Calculated properties

Cu₂MgS₄Si (Pmn2₁), Se atom occupying a Si lattice site, 1 out of 4; hybrid DFT (HSE06); calculated largest spacing between adjacent energy levels near the Fermi level: 1.587 eV; calculated energy gap between occupied and unoccupied states: 1.587 eV; vs expt.: undoped Cu2MgS4Si (Pmn21): band gap 3.2 eV (powder, UV/Vis/NIR diffuse reflectance)
PtS₄Se₄Sn₃ (Pm), Sb atom occupying a Sn lattice site (next to 3 S and 3 Se), 1 out of 6; r²SCAN+D3(BJ); calculated largest spacing between adjacent energy levels near the Fermi level: 0.703 eV; calculated energy gap between occupied and unoccupied states: 0.000 eV
Fr4TeO5 (I4), Ta substituting for Te, 1 in 4; DD-RSH-CAM (remark: doubtful: the cell's symmetry or starting geometry may have kept it from a lower structure); calculated largest spacing between adjacent energy levels near the Fermi level: 2.355 eV; calculated energy gap between occupied and unoccupied states: 2.355 eV; maximum local spin moment: 0.315 μ_B
NaAg3S2 (Fd-3m), neutral S vacancy, 24-atom cell; rev-vdW-DF2; calculated largest spacing between adjacent energy levels near the Fermi level: 0.596 eV; calculated energy gap between occupied and unoccupied states: 0.596 eV
Se₄Te₂Zr₃, two-dimensional structure; HISS (remark: doubtful); calculated largest spacing between adjacent energy levels near the Fermi level: 0.873 eV; calculated energy gap between occupied and unoccupied states: 0.873 eV
chalcopyrite magnesium silicon phosphide (I4̄2d), Sb atom occupying a Si lattice site, 1 out of 16; hybrid DFT (HSE06); calculated largest spacing between adjacent energy levels near the Fermi level: 1.896 eV; calculated energy gap between occupied and unoccupied states: 0.000 eV; vs expt.: undoped MgSiP2 (chalcopyrite, I-42d): band gap 2.34 eV (UV-vis-NIR transmittance)
Al₄As₅In₄P₃ (Cm), Mg atom occupying an In lattice site (site 2 of 4), 1 out of 8; DFT (r2SCAN); calculated largest spacing between adjacent energy levels near the Fermi level: 1.397 eV; calculated energy gap between occupied and unoccupied states: 0.000 eV
AsGa₃P₂ (P3m1), Sn atom occupying a Ga lattice site (site 2 of 6), 1 out of 24; DFT-PBEsol (remark: doubtful: the moment doesn't fit the electron count, so bands are partly filled on this k-mesh); calculated largest spacing between adjacent energy levels near the Fermi level: 0.418 eV; calculated energy gap between occupied and unoccupied states: 0.000 eV
As₂Cs₂LiNa₃ (Pm); PBEsol+D3(BJ); calculated largest spacing between adjacent energy levels near the Fermi level: 0.231 eV; calculated energy gap between occupied and unoccupied states: 0.231 eV
As₃Cd₂CsMg₂ (Pmmm), Zn atom occupying a Cd lattice site, 1 out of 8; hybrid DFT (HSE06); calculated largest spacing between adjacent energy levels near the Fermi level: 1.357 eV; calculated energy gap between occupied and unoccupied states: 1.357 eV
Ge₆S₃Se₂Te (Cm); DFT-PBEsol; calculated largest spacing between adjacent energy levels near the Fermi level: 0.245 eV; calculated energy gap between occupied and unoccupied states: 0.245 eV
Ni₂S₃Se, neutral Ni vacancy defect (next to 6 S) in a sheet, 36-atom simulation cell; hybrid DFT (HSE06); calculated largest spacing between adjacent energy levels near the Fermi level: 0.775 eV; calculated energy gap between occupied and unoccupied states: 0.775 eV
CuBS2 (I-42d); AM05+U+SOC; calculated largest spacing between adjacent energy levels near the Fermi level: 1.919 eV; calculated energy gap between occupied and unoccupied states: 1.919 eV; vs expt.: band gap 3.61 eV (powder, UV-Vis diffuse reflectance)
beta-tellurium trioxide, Cr atom occupying a Te lattice site, 1 out of 8; DFT-PBEsol; calculated largest spacing between adjacent energy levels near the Fermi level: 1.190 eV; calculated energy gap between occupied and unoccupied states: 1.190 eV; vs expt.: undoped TeO3 (VF3-type rhombohedral (phase I, beta-TeO3), R-3c): band gap 3.25 eV (powder)
O₆RhSr₃Y (R3̄c); hybrid DFT (HSE06); calculated largest spacing between adjacent energy levels near the Fermi level: 4.123 eV; calculated energy gap between occupied and unoccupied states: 4.123 eV
Fr3Cu3As2 (R-3m), neutral As vacancy, 32-atom cell; hybrid DFT (HSE06); calculated largest spacing between adjacent energy levels near the Fermi level: 1.160 eV; calculated energy gap between occupied and unoccupied states: 0.328 eV; cell spin magnetic moment: 1 μ_B; maximum local spin moment: 0.053 μ_B
CaPb₂Te₃ (P3̄m1), neutral interstitial He, 24-atom simulation cell; hybrid DFT (HSE06); calculated largest spacing between adjacent energy levels near the Fermi level: 1.671 eV; calculated energy gap between occupied and unoccupied states: 1.671 eV
CsS₂Sc (R3̄m); hybrid DFT (HSE06); calculated largest spacing between adjacent energy levels near the Fermi level: 2.621 eV; calculated energy gap between occupied and unoccupied states: 2.621 eV
HfO₈P₂Sr (C2/m); DFT (r2SCAN); calculated largest spacing between adjacent energy levels near the Fermi level: 5.399 eV; calculated energy gap between occupied and unoccupied states: 5.399 eV
AgCl₆Fr₂In (Fm3̄m); DFT (r2SCAN); calculated largest spacing between adjacent energy levels near the Fermi level: 1.631 eV; calculated energy gap between occupied and unoccupied states: 1.631 eV
AsO₆SbSr (P312), neutral interstitial F, 27-atom simulation cell; DFT (r2SCAN) (remark: doubtful); calculated largest spacing between adjacent energy levels near the Fermi level: 2.098 eV
1T-tin(IV) selenide (P3̄m1), Cd atom occupying a Sn lattice site, 1 out of 9; hybrid DFT (HSE06); calculated largest spacing between adjacent energy levels near the Fermi level: 0.875 eV; calculated energy gap between occupied and unoccupied states: 0.000 eV; vs expt.: undoped SnSe2 (CdI2 type, P-3m1): band gap 0.97 eV (single crystal, 300 K, indirect, forbidden transitions, optical absorption edge)
BK₂NaP₂ (C2/m), Rb atom occupying a K lattice site (6-fold site), 1 out of 12; hybrid DFT (HSE06); calculated largest spacing between adjacent energy levels near the Fermi level: 2.453 eV; calculated energy gap between occupied and unoccupied states: 2.453 eV
ClH₂I₃Y₂ (P3m1), neutral H vacancy defect (site 1 of 2), 32-atom simulation cell; HSE06+D3; calculated largest spacing between adjacent energy levels near the Fermi level: 1.959 eV; calculated energy gap between occupied and unoccupied states: 1.183 eV; cell spin magnetic moment: 1 μ_B; maximum local spin moment: 0.169 μ_B
Cd₅Se₇Zn₂ (R3m), Ag atom occupying a Cd lattice site (site 3 of 5), with 20% silver; MS0; calculated largest spacing between adjacent energy levels near the Fermi level: 0.317 eV; calculated energy gap between occupied and unoccupied states: 0.000 eV
zircon-type ScVO4 (I41/amd), Na substituting for V, 1 in 8; hybrid DFT (HSE06); calculated largest spacing between adjacent energy levels near the Fermi level: 2.499 eV; calculated energy gap between occupied and unoccupied states: 2.499 eV; cell spin magnetic moment: 4 μ_B; maximum local spin moment: 0.765 μ_B; vs expt.: undoped ScVO4 (I41/amd): optical gap 3.49 eV (77 K, lowest band of the luminescence excitation spectrum)
KMnF3 (I4/mcm), Au substituting for Mn, 1 in 8; hybrid DFT (HSE06); calculated largest spacing between adjacent energy levels near the Fermi level: 2.588 eV; calculated energy gap between occupied and unoccupied states: 0.000 eV; cell spin magnetic moment: 4 μ_B; maximum local spin moment: 4.627 μ_B
AsFO (P2₁/c); DD-r²SCANH; calculated largest spacing between adjacent energy levels near the Fermi level: 7.268 eV; calculated energy gap between occupied and unoccupied states: 7.268 eV
LiORb (Pnma), Se atom occupying an O lattice site, 1 out of 8; HISS; calculated largest spacing between adjacent energy levels near the Fermi level: 3.991 eV; calculated energy gap between occupied and unoccupied states: 3.991 eV
ScBi3O6 (P21/c), Pb substituting for Bi (6-fold site), 1 in 12; r²SCAN+rVV10; calculated largest spacing between adjacent energy levels near the Fermi level: 1.718 eV; calculated energy gap between occupied and unoccupied states: 0.183 eV
Pb₃SSe₃Sn (P1), neutral Pb vacancy defect (site 3 of 3), 32-atom simulation cell; rVV10; calculated largest spacing between adjacent energy levels near the Fermi level: 0.295 eV; calculated energy gap between occupied and unoccupied states: 0.295 eV
In4Se3S (P3m1); rev-vdW-DF2; calculated largest spacing between adjacent energy levels near the Fermi level: 0.246 eV; calculated energy gap between occupied and unoccupied states: 0.246 eV